Within r²SCAN, La₂IrAg (R3m) (using the La₂NiAg cell parameters) is found to have a mean nearest-neighbour (NN) spacing of 2.947 Å and an average Ir-site bond length (6 nearest neighbors) of 2.863 Å.
Sr₂SnO₃Se (Ama2) was studied in HSE, where its theoretical Eg equals 3.23 eV.
Within PBEsol+DMFT, ZrMoSe₃Te (P3m1) is found to have a largest paramagnetic-state d-shell local moment at long times of 0.075 Bohr magnetons, a largest instantaneous d-shell moment m_inst of 1.795 Bohr magnetons and a quasiparticle mass enhancement factor m*/mb of 1.002.
Within MGGAC, Rb₂SnH₆ (Fm3̄m) is found to have a harmonic mean of the directional hole effective masses of 1.188 mₑ.
ordered Ga₀.₂₅Al₀.₇₅P₀.₇₅Sb₀.₂₅ (Amm2) was studied in M05-2X, where its theoretical direct band gap equals 3.149 eV.
potassium dichloroiodate (P6₃/mmc) was studied in DD-RSH-CAM, where its theoretical Eg equals 5.41 eV.
Within GGA-PBEsol, D022 TaPt3 (I4/mmm) is found to have a Debye temperature ΘD from the average sound velocity of 330.8 K.
Within GW (G0W0 from PBE), potassium tantalate (Pm3̄m) (uniaxial ε_[001] = +2.4%, ε⊥ = 0) is found to have a theoretical direct band gap of 3.999 eV. In experiments on unstrained KTaO3 (Pm-3m), the smallest direct gap is 4.15 eV (295 K, spectroscopic ellipsometry).
Within r²SCAN+D3(BJ), Zr₂SiAsTe₂ (P4̄m2) (+2.25% biaxial strain parallel to (001)) is found to have a V/N of 23.5 Å^3/atom.
Within LDA, NiSnF₆ (R3̄) is found to have a V/N of 11.7 Å^3/atom. Experimentally, it has a volume of 13.18 Å³/atom (diffraction).
Within PET-OMat-S (machine-learned potential), Nb2TaVC2 (Cm) (remark: without LO-TO splitting) is found to have an ω_max(Γ) of 695 cm-1.
LiSr₂AgP₂ (P6̄m2) was studied in r²SCAN, where its unit-cell edge length a equals 4.391 Å, its c-axis lattice parameter equals 8.198 Å, its ρ equals 4.269 g/cc and its mean nearest-neighbour (NN) spacing equals 2.773 Å.
Within r²SCAN+D4, Ga₂SeTeS (Cc) (remark: doubtful: it includes the strain energy of another functional's geometry) is found to have a mixing enthalpy with respect to Imm2 Ga₂SeTe₂ and Imm2 Ga₂SeS₂ of 19.80 meV per atom.
ScPt₂Cd (I4̄m2) was studied in GGA-PBEsol, where its lowest zone-centre optic mode frequency (negative when imaginary) equals 89.10 cm-1, its 300 K lattice-scattering resistivity in the basal plane equals 8.855 μΩ cm, its phonon-limited resistivity along the c axis at 300 K equals 10.67 μΩ cm, its e-ph coupling constant equals 0.168 and its average distance an electron travels between collisions at 300 K equals 19.02 nm.
HfScZn₂ (Fm3̄m) was studied in WC, where its mean density of states in a window of roughly ±0.2 eV centred on EF equals 0.895 states/eV per atom and its average Fermi velocity equals 2.550 10⁵ m/s.
ilmenite-type MnNiO₃ was studied in GGA-PBEsol, where its V/N equals 9.0 Å^3/atom.
ordered BaAl₁.₅Ga₀.₅O₄ (P1) was studied in r²SCAN, where its orientationally averaged electronic relative permittivity εr,∞ equals 2.944 and its mean long-wavelength refractive index equals 1.716.
BeZnGe₂Sb₃P (P1) was studied in HISS, where its theoretical direct band gap equals 1.252 eV.
TiP₂S₆ (R3) was studied in evGW0@PBEsol, where its theoretical Eg equals 2.96 eV.
Within r²SCAN, ordered Sc₀.₅In₀.₂₅Al₀.₂₅N (R3m) is found to have a V/N of 10.9 Å^3/atom.
Within r²SCAN, Ba₂AuO₂Br (R3̄m) is found to have a theoretical Eg of 2.60 eV.
Within TM, SrPbSb₂O₄Cl₂ (Amm2) (remark: doubtful) is found to have a harmonic mean of the directional hole effective masses of 2.776 mₑ.
Within r²SCAN+D3(BJ), rhombohedral antimony telluride (-0.8% [11̄00] uniaxial strain) is found to have a lowest zone-centre optic mode frequency (negative when imaginary) of 47.88 cm-1.
Within MACE-MPA-0 (machine-learned potential), SnHg3Se2Te2 (Fmm2) (on the lattice of SnPb3Se2Te2) is found to have a lowest zone-centre optic mode frequency (negative when imaginary) of -62.85 cm-1.
Sn₂PbGe₃Te₆ (P1) was studied in HSE (remark: doubtful), where its electron effective mass equals 0.20 mₑ.
Within r²SCAN, NiPt₅Fe₂ (I4/mmm) (remark: without LO-TO splitting) is found to have an ω_max(Γ) of 228 cm-1.
Within HSE, ZnTlAlSeS2Te (P1) is found to have a ρ of 5.108 g/cc, a mean nearest-neighbour (NN) spacing of 2.398 Å, a unit-cell edge length a of 5.519 Å, a cell length b of 5.662 Å, a c-axis lattice parameter of 6.948 Å and an average distance between Se and its 3 nearest neighbours of 2.528 Å.
ordered Cd₀.₈Zn₀.₂S₀.₂Te₀.₈ (R3m) was studied in HISS, where its theoretical direct band gap equals 1.518 eV.
Within MACE-MPA-0 (machine-learned potential), Ga3AlAs2Sb2 (Pmm2) is found to have a Debye temperature ΘD from the average sound velocity of 264.6 K.
A15 V₃Pb was studied in HISS, where its lowest zone-centre optic mode frequency (negative when imaginary) equals 64.26 cm-1.
Within r²SCAN, Rb₂SeCl₄IBr (I4mm) (+2.25% shear, axes [100] and [001]) is found to have an E_strain of 0.352 meV per atom and a tangential stress of 0.180 GPa.
Within vdW-DF-cx, L12-ordered Pt₃Co is found to have a theoretical Eg of 0.00 eV.